DFT results

Compound & Symmetry & Case & experiment & Method & Remark & Result \\
\hline
LuScSe$_{2}$ & P$\bar{3}$m1 & m/n superlattice, m = 4, n = 4 & - & PET-MAD-S 1.6 (machine-learned potential) & - & isotropic shear modulus μ (Hill approximation) 48.76 GPa; E$_{VRH}$ 123.4 GPa; ν$_{H}$ 0.266; longitudinal sound velocity v$_{l}$ (polycrystalline) 4.561 km/s; transverse acoustic velocity v$_{T}$ in polycrystalline form 2.576 km/s; Debye temperature from elastic wave velocities 307.5 K \\
NbMoAs$_{4}$ & P2/c & m/n superlattice, m = 2, n = 2 & - & DFT-r2SCAN & - & cell volume per atom 17.6 Å3/atom \\
Ni$_{8}$N & Fm$\bar{3}$m & - & - & DFT-PBEsol & - & magnetization M 0.26 μB per atom \\
HfFeIrGa & F-43m & - & - & HSEsol & - & calculated bandgap energy 1.03 eV \\
BaSr$_{2}$CaIr$_{4}$ & Pm & m/n superlattice, m = 1, n = 1 & - & PET-OMAD-S (machine-learned potential) & - & formation energy per atom -0.16 eV per atom \\
TiBrClI$_{2}$ & Cmmm & m/n superlattice, m = 2, n = 2 & - & MS-B86bl & doubtful: it includes the strain energy of another functional's geometry & formation energy per atom -0.95 eV per atom \\
SrPbBr & R$\bar{3}$m & - & - & DFT-PBEsol & - & cell volume per atom 33.3 Å3/atom \\
MnP-type nickel monosilicide & - & - & volume 12.09 Å³/atom (diffraction) & SOGGA & - & cell volume per atom 11.7 Å3/atom \\
Ti$_{3}$Ge & Cmcm & - & - & DFT-r2SCAN & - & spectral reflectance at 589 nm 54.08 %; index of refraction n for 589 nm light 3.207; optical constant k at λ = 589 nm 3.200; index of refraction n for 193 nm light 1.847; optical constant k at λ = 193 nm 2.550 \\
A15 trivanadium silicide & - & - & formation enthalpy -163.3 kJ/mol (powder, 298.15 K, fluorine bomb combustion calorimetry) & DFT-r2SCAN & - & formation energy per atom -0.51 eV per atom \\
Zr$_{4}$TaWAu$_{2}$ & P4/mmm & m/n superlattice, m = 1, n = 1 & - & DFT-r2SCAN & - & density of states N(E) averaged over approximately E$_{F}$ ± 0.4 eV 0.871 states/eV per atom \\
ZnPbBi$_{2}$ & P4/mmm & - & - & PBEsol+D3(BJ) & - & density of states N(E) averaged over approximately E$_{F}$ ± 0.4 eV 0.532 states/eV per atom \\